First-principles data

YNi₃Cu₂ (P6/mmm) was studied in r2SCAN, where its ΔHf equals -0.26 eV/atom.
In experiments on Cs2LiInCl6 (R-3m), the volume is 28.02 Å³/atom (diffraction). Within PBEsol, Cs₂LiInCl₆ (P-3m1) is found to have a volume per atom of 28.1 Å³/atom.
Within PBEsol, Cd₂SnO₄ (C2/m) is found to have a ΔHf of -1.31 eV/atom.
Within r2SCAN0, Ga₂AlAs₃ (P3m1) (fixed Ga₂AlP₃ cell) is found to have a calculated electronic band gap of 2.69 eV.